First-principles data

With GGA-PBE, we obtain for the HfZr<sub>2</sub>CN<sub>2</sub>(010) surface (space group No. 44) (slab thickness = 4.6 Å) (remark: doubtful: it includes the strain energy of another functional's geometry) a surface energy per unit area of 1.59 J m-2.
With PW91, we obtain for the Föppl-structure LiO(11-20) surface (slab thickness = 7.9 Å) a calculated minimum direct band gap of 1.772 eV. When bulk LiO (P63/mmc) is measured, the optical gap is 3.0 eV (powder, 295 K, UV/Vis diffuse reflectance).
Calculations on the Nb<sub>2</sub>CN(001) surface (space group No. 59) (slab thickness = 6.3 Å) with r²SCAN yield a DOS within ~0.2 eV of E<sub>F</sub> of 0.470 states/eV per atom.
With GGA-PBE, we obtain for La3Pb7 (space group Cmmm) a calculated band gap of 0.00 eV.
Calculations on SnGeTi2O8 (space group Pmmm) with GGA-PBEsol yield a CBM effective mass of 0.52 m₀.
Calculations on the (010) surface of CsHClF (space group Ima2) (3.4 Å film) with LAK (remark: doubtful: it includes the strain energy of another functional's geometry) yield a surface energy per unit area of 0.20 J m-2.
Calculations on a sheet of ordered W<sub>0.5</sub>Mo<sub>0.5</sub>S<sub>2</sub> (space group No. 51) (2 monolayers) with rev-vdW-DF2 yield a VBM depth below vacuum of 5.64 eV.
Calculations on Cr<sub>3</sub>C<sub>2</sub> (space group No. 62) with r²SCAN yield a DOS within ~0.4 eV of E<sub>F</sub> of 0.675 states/eV per atom.
Calculations on In<sub>Ga</sub> in ThGa<sub>2</sub> (space group No. 141) (+1.6% (001) epitaxial strain, dopant fraction 1/20) with PET-OMat-S (machine-learned potential) yield a substitution energy E<sub>sub</sub> of 0.81 eV.
With r²SCAN, we obtain for neutral Sc<sub>i</sub> in ScInGa<sub>2</sub>O<sub>6</sub> (space group No. 164) (30-atom supercell) (remark: doubtful) a total spin moment per cell of 0.255 Bohr magnetons and a maximum local spin moment of 0.038 Bohr magnetons.
With HSE, we obtain for a (001) slab of low cristobalite (SiO<sub>2</sub>) (slab thickness = 8.8 Å) a calculated band gap of 5.39 eV. When bulk SiO2 (α-quartz, P3121) is measured, the band gap is 8.9 eV.
Calculations on B<sub>C</sub> (site 3 of 7) in Ti<sub>2</sub>Ta<sub>3</sub>Nb<sub>2</sub>C<sub>7</sub> (space group No. 160) (14.3% B doping) with GGA-PBEsol yield a lattice constant a of 3.130 Å, a unit-cell edge length c of 53.67 Å, an average distance from the dopant site to its 6 nearest neighbors of 2.243 Å and a per-atom volume change ΔV/V<sub>0</sub> of 1.359 %.
With PET-MAD-S 1.6+D3(BJ) (machine-learned potential), we obtain for neutral S<sub>Sn</sub> (site 2 of 4) in ordered SnS<sub>1.5</sub>Se<sub>0.5</sub> (space group No. 156) (supercell size: 36 atoms, reference: pure elements) an E<sub>form</sub> of 2.66 eV.
With PET-OMat-S (machine-learned potential), we obtain for the La<sub>3</sub>LuO<sub>6</sub>(11-20) surface (space group No. 156) (slab thickness = 3.9 Å) a surface energy per unit area of 0.81 J m-2.
With GGA-PBEsol, we obtain for HfSnS4 (space group Imma) a formation enthalpy of -1.04 eV per atom.
Calculations on O<sub>F</sub> (10-fold site) in NaYF<sub>4</sub> (space group No. 166) (25% O doping) with GGA-PBE yield a lattice constant a of 3.957 Å.
Calculations on ordered W<sub>0.5</sub>Mo<sub>0.5</sub>Te<sub>2</sub> (space group No. 8) with rVV10 yield a cell volume per atom of 26.7 Å^3/atom.
Calculations on the (110) surface of AlInGaPSb2 (space group C2221) (17.2 Å film) with GGA-PBEsol yield a VBM depth below vacuum of 4.49 eV.
With GGA-PBE, we obtain for neutral N<sub>i</sub> in WRuN<sub>2</sub> (space group No. 156) (32-atom supercell) a DOS within ~0.4 eV of E<sub>F</sub> of 0.504 states/eV per atom.
With GGA-PBE, we obtain for the ordered Hf<sub>0.8</sub>Zr<sub>0.2</sub>C(110) surface (space group No. 12) (slab thickness = 9.3 Å) (remark: doubtful: it includes the strain energy of another functional's geometry) a surface energy per unit area of 3.67 J m-2.
With DFT-LDA, we obtain for S substituting for N (site 2 of 2) in BN (space group P-6m2) (1 in 18) (remark: doubtful: it includes the strain energy of another functional's geometry) a substitution energy E<sub>sub</sub> of 5.44 eV.
Calculations on neutral In<sub>Li</sub> (next to 4 In and 4 Li) in Li<sub>2</sub>NiIn (space group No. 216) (supercell size: 32 atoms, reference: pure elements) with MACE-MPA-0 (machine-learned potential) yield an E<sub>form</sub> of 0.47 eV.
With r²SCAN, we obtain for neutral V<sub>Na</sub> in NaCrO<sub>2</sub> (space group No. 12) (32-atom supercell) (remark: doubtful) a total spin moment per cell of 0.056 Bohr magnetons and a maximum local spin moment of 2.726 Bohr magnetons.
Calculations on a (001) film of Na<sub>3</sub>PS<sub>4</sub> (around 14 Å in thickness, indices relative to the ordered structure's axes) with r²SCAN yield a calculated band gap of 2.87 eV.